First-principles data

r2SCAN meta-GGA gives intermetallic ThPd3 (Pm-3m, no. 221) an E_f of -0.91 eV per atom. When ThPd3 (P63/mmc) is measured, the formation enthalpy is -344 kJ/mol (give or take 0.033, by high-temperature direct synthesis calorimetry). r2SCAN meta-GGA gives a (001)-oriented surface of ordered Mg0.25Cd0.75Te (Amm2, no. 38) a surface energy γ of 0.36 J/m^2. rev-vdW-DF2 predicts that α-SnS (Pnma) has a work function difference ΔΦ between the two faces of a free-standing layer of 0.00 eV and an isolated-layer electron affinity of 3.315 eV. r2SCAN meta-GGA predicts that the cesium iridium oxide Cs3IrO4 (Pnma, no. 62) has an atomic volume of 24.1 Å3/atom. PBEsol+DMFT at 600 K predicts that the strontium iridium nitride Sr2IrN2 (I4/mmm, no. 139) has a magnetic-ion share of the DMFT DOS at the gap edge where that share is smaller (0 if gapless or if a wide band sets the gap) of 0.00 %. r2SCAN meta-GGA predicts that Ti6Ga2P (P-62m) has a magnetization M of 0.00 μB per atom. HSE06+D3 gives Cu2CdSnTe4 (I-42m) a theoretical minimum direct band gap of 0.88 eV, a theoretical electronic band gap E_g with SOC included of 0.62 eV, a crystal density of 6.25 g/cm^3 and a signed distance to the hull of all other phases (positive above) of -1 meV per atom. Experimentally, it has a density of 6.1318 g/cm³ (tetragonal, calculated from lattice parameters, X-ray diffraction). r2SCAN meta-GGA gives a (101)-oriented surface of titanium copper silicide TiCuSi (Pnma, no. 62) a surface energy γ of 2.14 J/m^2. r2SCAN+U+rVV10 predicts that CuAs2O6 (C2/m, no. 12) has an E_f of -1.28 eV per atom. r2SCAN meta-GGA gives calcite-type VBO3 (R-3c) a highest magnetic moment on any atom of 1.60 μB, a volume magnetization μ_0M of 0.52 T and a lowest energy among non-FM spin configurations, referenced to FM of 10 meV per magnetic atom. Experimentally, it has a saturation moment per atom of 0.362 μB (single crystal, static magnetisation). r2SCAN meta-GGA gives intermetallic VCoIr (P63/mmc, no. 194) an atomic volume of 12.5 Å3/atom. G₀W₀@r2SCAN gives zinc-blende AlN a theoretical smallest direct gap from G0W0 with spin-orbit coupling of 6.32 eV and a lowest direct bandgap relative to the fundamental bandgap (one-shot GW with spin-orbit interaction) of 0.97 eV.